crystal; space group; case; expt.; theory; calculated E_g [eV]
Au6NiBi; P4/mmm; on the lattice of Pd6NiBi; -; PBEsol+SOC; 0.0
Hf3PtSe8; P-3m1; -1.5% biaxial strain in the (0001) plane; -; r2SCAN+D3(BJ); 0.5
CuLuO2; R-3m, #166; -; -; r2SCAN; 2.7
ZnPb5S2Te4; Cm, #8; -; -; HSE06; 1.3
SnTi2Ca2O8; C2/m, #12; -3% uniaxial strain along [001]; -; DD-RSH-CAM; 6.5
ZnIn2GeO6; P-3m1; -; -; r2SCAN+D3(BJ); 0.0
NbBiSr2O6; C2/m, #12; -; -; HSE06; 3.0
Ca2Al2Te5; P-3m1; +1.6% biaxial strain in the (0001) plane; -; r2SCAN+D3(BJ); 0.7
Bi2RuTiO8; Amm2, #38; -; -; r2SCAN; 0.0
bismuth tungsten oxide; C2/m, #12; -1.5% uniaxial strain along [010]; -; GW (G0W0@r2SCAN); 3.1
FePd3; I4/mmm; -; FePd3 (Pm-3m): band gap 0 eV (a metal, no gap); HSEsol; 0.0
cadmium aluminum oxide; P21/m, #11; +1% biaxial strain in the (001) plane; -; PBEsol; 2.5
C16H12Se2; P21; -; -; HSE06+D3; 3.2
Ni4Mo5; I4/mmm, #139; +1% uniaxial strain along [110]; -; PBEsol; 0.0
C4H6I2N2Zn; Cmcm, #63; at 4 GPa; -; DD-PBE0+SOC; 5.6
CF-type calcium monoaluminate; -; +3% biaxial strain in the (001) plane; -; r2SCAN; 5.7
Mn5Ta4Ti; P4/mmm, #123; -; -; PBEsol; 0.0
RhCo2Fe; I-4m2, #119; on the lattice of FeIr2Rh; -; HISS; 0.0
Ru2YLaCSi2; Cm, #8; -; -; HSE06; 0.0
InAu8; I4/mmm, #139; -; -; HSE06; 0.0
IrBaO2; Cmcm, #63; +2% biaxial strain in the (010) plane, other dimensions held; -; HSE06; 0.0
Au3In; Pmmn; +2.25% biaxial strain in the (001) plane; -; vdW-DF-cx; 0.0
ordered GaTe0.5Se0.5; P-6m2, #187; P-6m2 order with 0% unlike pairs; GaTe0.5Se0.5 (alloy, monoclinic, C2/m): band gap 1.8 eV (nanostructure, photoluminescence); GW (G0W0@r2SCAN); 1.5
Zn3Pb2MgTe6; Pmm2, #25; -; -; HSE06; 1.3